First-principles data

Li7Zr2O9 (lithium zirconium oxide) in Cm by r2SCAN+rVV10 → mass density 3.65 g/cc, signed distance to the hull of all other phases (positive above) 52 meV atom⁻¹, E_coh per atom 5.18 eV per atom
Be7Si2O11 in Pna21 by hybrid DFT (HSE06) → calculated Eg (direct) 8.28 eV
Li2CoSn5 in C2 by DFT (r2SCAN) → magnetic moment per atom 0.0 μB/atom
zirconium titanate in P2/c by r2SCAN, harmonic → minimum optical phonon frequency at q = 0 (r2SCAN, imaginary given as negative) 112 cm⁻¹, r2SCAN frequency of the highest-lying Γ phonon before the LO-TO correction 814 cm⁻¹, lowest r2SCAN phonon frequency at zone-boundary points q = G/2 (negative if imaginary) 52 cm⁻¹, most negative vibrational frequency with the r2SCAN meta-GGA (0 if all frequencies are real) 0 cm⁻¹, maximum phonon wavenumber at the r2SCAN level 843 cm⁻¹, mean vibrational frequency from the r²SCAN functional 373 cm⁻¹ [experiment: ZrTiO4 (alloy, Pbcn): highest zone-centre phonon 799 cm⁻¹ (Raman spectroscopy)]
TaFeC in P4/mmm, (110) surface by DFT (r2SCAN) → E_vac − EF 4.4 eV
Co2PtCu2 intermetallic in Pmma by DFT (r2SCAN) → mass density 12.11 g/cc, signed distance to the hull of all other phases (positive above) 45 meV atom⁻¹, E_coh per atom 4.66 eV per atom, density of states at the Fermi level 0.57 per eV per atom
Bi2NiS5 (bismuth nickel sulfide) in P-1 by r2SCAN+rVV10 → enthalpy of formation -0.3 eV per atom
MnRuCuAl2 in I4mm by DFT (r2SCAN) → enthalpy of formation -0.4 eV per atom
V4MnIr intermetallic in P3m1 by DFT (r2SCAN) → average volume per atom 13 Å^3/atom
ScZn2 intermetallic in P63/mmc by DFT (r2SCAN) → shear modulus 60 GPa, elastic modulus 147 GPa
AuGaSiO5 in Pmma by r2SCAN+rVV10 → magnetic moment per atom 0.0 μB/atom
Cu3O4 in Pnnm by DFT (r2SCAN) → mass density 5.35 g/cc, E_coh per atom 3.91 eV per atom, density of states at the Fermi level 0.202 per eV per atom
Sn3MoO6 (tin molybdenum oxide) in P6322 by r2SCAN+rVV10 → magnetic moment per atom 0.0 μB/atom
V2NiCuSi2 in Pmc21, double counting: fixed, bands: pbesol, kelvin: 600 by PBEsol+DMFT at 600 K with a fixed double counting, paramagnetic → charge gap of the paramagnetic DMFT solution 0.0 eV, DMFT mass enhancement 1/Z 1.36, Sommerfeld parameter γ per f.u. in dynamical mean-field theory (DMFT) 12.8 mJ/(mol K²), largest screened local moment along one axis from paramagnetic DMFT 0.43 μB, maximum instantaneous local moment along a single axis (DMFT) 1.97 μB
Mg7ZnCo8N8 (magnesium zinc cobalt nitride) in P-4m2 by DFT (r2SCAN) → average volume per atom 12 Å^3/atom
perovskite barium zirconium trisulfide in Pnma by DD-r2SCANH with spin-orbit coupling → DD-r²SCANH Eg(min. direct) − Eg(fundamental) 0.00 eV